First-principles data

Within HSE06 with spin-orbit coupling, Ag1 Li1 Sn1 Te2 (P4/nmm, No. 129) is found to have a calculated band gap of 0.41 eV.

Within DD-r2SCANH with spin-orbit coupling, BiB₃O₆ (bismuth triborate) (C2, No. 5) is found to have a calculated band gap of 6.14 eV. Experimentally, it has a band gap of 4.55 eV (single crystal).

Within r2SCAN+U, Cd1 F4 Fe1 (P2/c, No. 13) is found to have a calculated band gap of 1.39 eV.

La2ZnRhO6 (P21/c) was studied in DFT-r2SCAN, where its calculated band gap equals 0.07 eV.

Au1 Mn1 Sb1 (I4̄m2, No. 119) was studied in DFT-r2SCAN, where its calculated band gap equals 0.00 eV.

Within DFT-HSE06, Cs1 In1 Pt2 (I4̄2d, No. 122) is found to have a calculated band gap of 0.28 eV.

C1 N2 Ta2 (P3̄m1, No. 164) was studied in r2SCAN+rVV10, where its calculated band gap equals 0.78 eV.

Within GW (G0W0 from r2SCAN), akimotoite (magnesium metasilicate) is found to have a calculated band gap of 9.70 eV. In the lab, MgSiO3 (enstatite, Pbca) shows a band gap of 8.8 eV (300 K, normal-incidence specular reflectance).